Computed values

## RuPt2Al4 (R-3m), +2% uniaxial strain along [0001], other dimensions held
r2SCAN+SOC results
density of electronic states g(E) within roughly 0.2 eV on either side of the Fermi level: 0.255 states/eV per atom

## IBrCl2 (#2), at 4 GPa
r2SCAN+D4 results
volume: 26 Å^3/atom

## Pb5Ge2Si3 (Imm2), on the lattice of Sn5Ge2Si3
rSCAN results
density of electronic states g(E) within roughly 0.2 eV on either side of the Fermi level: 0.183 states/eV per atom

## Ag4Au4Ge (#139)
GGA-PBEsol results
C44: 39.84 GPa
Hill-averaged Poisson ratio: 0.407
aggregate compressional wave velocity V_P: 3.476 km s⁻¹
polycrystalline transverse sound velocity: 1.373 km s⁻¹
θ_D from the mean sound velocity: 180.8 K

## La3Ni2 (#69)
MACE-MPA-0 (machine-learned potential) results
volume: 26 Å^3/atom

## ordered CdS0.5Se0.5 (#160), -3% biaxial strain in the (0001) plane
PET-OMat-S (machine-learned potential) results
energy relative to the unstrained structure: 13.87 meV atom⁻¹
average in-plane normal stress (+ tensile, − compressive): -2.698 GPa

## Ba4BiSb3O10 (#1)
SevenNet-0+D3(BJ) (machine-learned potential) results
formation energy from the elements: -2.1 eV per atom

## TiCo2Al2 (#139), at 4 GPa
optB86b-vdW results
net spin moment: 0.5 μB/atom

## delta′-niobium(III) nitride, +0.5% biaxial strain in the (11-20) plane
PET-OMat-S (machine-learned potential) results
wavenumber of the lowest-lying optical phonon at the Brillouin zone centre (negative if imaginary): 180.4 cm⁻¹

## Ti2NbSe6 (#148)
HSE06+D3(BJ) results
density of electronic states g(E) within roughly 0.4 eV on either side of the Fermi level: 0.341 states/eV per atom
highest zone-center phonon frequency of the computed cell: 344.2 cm⁻¹

## NbCoPb (F-43m)
PET-OMat-S (machine-learned potential) results
aggregate compressional wave velocity V_P: 4.360 km s⁻¹
polycrystalline transverse sound velocity: 2.262 km s⁻¹
θ_D from the mean sound velocity: 284.4 K

## 6H-SiC (P63mc)
PET-OMat-S (machine-learned potential) results
volume: 10 Å^3/atom
observed: volume = 10.36 Å³/atom (6-layer polytype, diffraction)

## Ru3Cu2Al5 (#10)
MACE-MPA-0 (machine-learned potential) results
remark: without LO-TO splitting
highest-frequency Γ mode without LO–TO splitting: 380 cm⁻¹

## CaNi2InZn2 (#164)
MACE-MPA-0 (machine-learned potential) results
C44: 27.81 GPa
Hill-averaged Poisson ratio: 0.289
aggregate compressional wave velocity V_P: 4.155 km s⁻¹
polycrystalline transverse sound velocity: 2.262 km s⁻¹
θ_D from the mean sound velocity: 287.2 K

## BaSrPb4Te6 (C2/m), -3.6% uniaxial strain along [010], other dimensions held
r2SCAN meta-GGA results
average nearest-neighbour interatomic distance: 3.219 Å
shortest Pb–neighbor distance in the first coordination shell: 3.175 Å
maximum first-shell Pb–neighbour separation r_max: 3.338 Å

## Cs3ClBr2 (P-3m1)
HSE06 hybrid DFT results
volume: 48 Å^3/atom

## HfNbTi2C4 (#10)
HSEsol+SOC results
density of electronic states g(E) within roughly 0.2 eV on either side of the Fermi level: 0.169 states/eV per atom

## MgPt2Al (#139)
HISS+SOC results
volume: 15 Å^3/atom

## ordered Al0.25Ga0.75P0.5Sb0.5 (#5)
HSE06 hybrid DFT results
average bond length from Al to its 4 closest atoms: 2.517 Å
average bond length from Ga to its 4 closest atoms: 2.514 Å

## Ca3CdO4 (Pmmm), -1.5% biaxial strain in the (001) plane, other dimensions held
r2SCAN meta-GGA results
wavenumber of the lowest-lying optical phonon at the Brillouin zone centre (negative if imaginary): 115.3 cm⁻¹
mean electronic dielectric constant ε_∞: 3.921
n_∞ (orientational average): 1.980

## dizirconium silicide (#140), +1.6% biaxial strain in the (001) plane
DFT-LDA results
density of electronic states g(E) within roughly 0.2 eV on either side of the Fermi level: 0.497 states/eV per atom

## Ba2IrZnN (#123), +1% uniaxial strain along [110]
HISS results
density of electronic states g(E) within roughly 0.2 eV on either side of the Fermi level: 0.420 states/eV per atom
energy relative to the unstrained structure: 0.225 meV atom⁻¹
axial stress under uniaxial loading (tensile positive): 0.350 GPa

## Nb2CrZn (P4/mmm), on the lattice of Nb2MoZn
GGA-PBEsol results
wavenumber of the lowest-lying optical phonon at the Brillouin zone centre (negative if imaginary): 114.3 cm⁻¹

## tantalum disulphide (#166)
optPBE-vdW results
wavenumber of the lowest-lying optical phonon at the Brillouin zone centre (negative if imaginary): 208.3 cm⁻¹

## Co5Ga (#65)
N12 results
density of electronic states g(E) within roughly 0.2 eV on either side of the Fermi level: 1.369 states/eV per atom
degree of spin polarisation around E_F: -65.06 %
maximum spin magnetic moment on a single atom: 1.342 Bohr magnetons

## mercury(II) sulfate (#31)
HSE06 hybrid DFT results
calculated lowest direct band-gap energy E_dir: 3.702 eV

## MgZn4Se4Te (Cm)
GGA-PBEsol results
remark: doubtful
static dielectric constant κ: 10

## ordered Cd0.5Zn0.5Te (#156)
GW (G₀W₀@HSE06) results
calculated VBM–CBM gap: 2.0 eV

## ordered SbSeBr0.25Cl0.75 (#156)
rVV10 results
volume: 29 Å^3/atom

## AlGe2Sb (#122), +1.6% biaxial strain in the (001) plane
CHGNet 0.3.0 (machine-learned potential) results
remark: doubtful: it relaxed to a cell whose proportions differ from the given one's by over 8%
energy relative to the unstrained structure: 0.580 meV atom⁻¹
average in-plane normal stress (+ tensile, − compressive): 0.188 GPa

## FrLiHgS2 (#119)
r2SCAN meta-GGA results
volume: 27 Å^3/atom

## VNiSb (F-43m), at 2.5 GPa
MS-PBEl results
density of electronic states g(E) within roughly 0.2 eV on either side of the Fermi level: 0.728 states/eV per atom
⟨v_F⟩: 1.626 10⁵ m/s
degree of spin polarisation around E_F: 96.55 %
maximum spin magnetic moment on a single atom: 1.951 Bohr magnetons